AsPO4 (Cmcm, orthorhombic) / r²SCAN+D3(BJ) / average volume per atom: 13 Å^3/atom [experimental value: AsPO4 (Pnma): volume = 12.71 Å³/atom (diffraction)]
LaZnSi (I41md, tetragonal) / TASK / calculated band gap Eg: 0.0 eV
TaNbSiGe (Pmm2, orthorhombic) / HSE06 hybrid DFT (remark: without LO-TO splitting) / highest-frequency Γ mode without LO–TO splitting: 374 cm-1
Na3InP2O8 (C2/m, monoclinic) / DFT (PBEsol) / static εr: 13
CuCNSe (P63mc, hexagonal) / r2SCAN meta-GGA / isotropic average of the lattice thermal conductivity tensor at 300 K: 2.707 W/(m K) / κL (⊥ c, 300 K): 2.084 W/(m K) / κL,c(300 K): 3.953 W/(m K) / average κL at 300 K (isotopically pure): 2.715 W/(m K)
In3Te (R-3m) / DFT (PBEsol) / calculated band gap Eg: 0.0 eV
CdSn4O5 (I-4m2, tetragonal), in the unit cell of CdZn4O5 / DFT (PBEsol) (remark: without LO-TO splitting) / highest-frequency Γ mode without LO–TO splitting: 600 cm-1
YScAu2Ga2 (P-3m1, trigonal) / PET-OMAD-S (machine-learned potential) / bulk modulus B: 98 GPa